Computed values

DFT (r2SCAN) predicts that AuPd6Cr2 [#69] has a plasma frequency of 3.08 eV, a rms Fermi velocity of 2.40 ×10⁵ m/s, a resistivity times mean free path of 15.2 ×10⁻¹⁶ Ω m², a lowest plasma frequency of 2.64 eV, a highest plasma frequency of 3.51 eV and a resistivity times mean free path along best axis of 12.4 ×10⁻¹⁶ Ω m².
DFT (r2SCAN) gives Tl2CdCl2F2 [I4/mmm] an energy of formation of -1.7 eV per atom.
DFT (r2SCAN) gives GaCr4V [#12] (remark: metallic, and in good metals electrons carry most of the heat) a bulk over shear modulus of 1.15, a longitudinal sound speed of 5.94 km/s, a transverse sound speed of 3.76 km/s, a mean sound speed of 4.14 km/s, a Debye temperature of 519 K and a minimum lattice thermal conductivity of 1.3 W/(m K).
r2SCAN shifted to the HSE06 gap with spin–orbit coupling predicts that PbS3O10 [Pbcn] has a refractive index at 589 nm (along a) of 1.73, a refractive index at 589 nm (along b) of 1.74 and a refractive index at 589 nm (along c) of 1.74.
DFT (r2SCAN) predicts that Mo11W [#71] has a reflectance (450 nm) of 60 %, a reflectance (550 nm) of 59 %, a reflectance (633 nm) of 59 % and a reflectance (650 nm) of 59 %.
r2SCAN+rVV10 predicts that HfLiKTe3 [#11] has a quadrupole coupling size (Li) of 0.021 MHz, a highest NQR line (Li) of 0.010 MHz, a field gradient Vzz (Hf) of -8.24 ×10²¹ V/m², a field gradient's asymmetry (Hf) of 0.07, a quadrupole coupling size (Hf) of 672 MHz and a highest NQR line (Hf) of 144 MHz.
DFT (r2SCAN) gives GaZnScLa [#216] a reflectance (450 nm) of 54 %, a reflectance (550 nm) of 54 %, a reflectance (633 nm) of 59 % and a reflectance (650 nm) of 59 %.
DFT (r2SCAN) predicts that AgGd3O6 [#2] has an electrons per atom (filled shells, O 2p) of 4.9 and a band centre from the valence band top (filled shells, O 2p) of -1.88 eV.
r2SCAN with spin–orbit coupling gives C11H8Cl4N3ORe [#2] a valence spin splitting of 0.00 meV, a valence spin splitting coefficient α of 0.00 eV Å, a conduction spin splitting of 0.00 meV and a conduction spin splitting coefficient α of 0.00 eV Å.
DFT (r2SCAN) gives zirconium(IV) nitride (Zr3N4) [#166] an electron density of states mass of 3.5 m_e, an effective density of conduction states at 300 K of 1.6e+20 per cm³, a distance to the next conduction band of 1.40 eV, a hole mass of 0.47 m_e, a hole density of states mass of 0.44 m_e and an effective density of valence states at 300 K of 7.3e+18 per cm³.
DFT (r2SCAN) predicts that BiIn5Ca6 [#65] has a resistivity times mean free path along worst axis of 30.9 ×10⁻¹⁶ Ω m².
DFT (r2SCAN) predicts that Ni4Rh2Pt3 [C2/m] has a volume of 13 Å³ per atom.
DFT (r2SCAN) predicts that Al3Ag [#2] has an absorption of a small sphere in water (400 to 700 nm) of 7.2 μm²/μm³ and an absorption of a small sphere in water (700 to 1350 nm) of 1.6 μm²/μm³.
DFT (r2SCAN) gives GaPdMgBa [#160] a permittivity at 633 nm (ε1) of -7.5 and a permittivity at 633 nm (ε2) of 8.4.
DFT (r2SCAN) predicts that SrSiN2 [#122] has a r2SCAN gap without the coupling of 3.84 eV. In the lab, SrSiN2 (P21/c) shows a band gap of 4.2 eV (powder, diffuse reflectance).
DFT (r2SCAN) gives IrSbS [P21/c] a bulk over shear modulus of 1.68, a longitudinal sound speed of 5.17 km/s, a transverse sound speed of 2.98 km/s, a mean sound speed of 3.31 km/s, a Debye temperature of 367 K and a minimum lattice thermal conductivity of 0.86 W/(m K).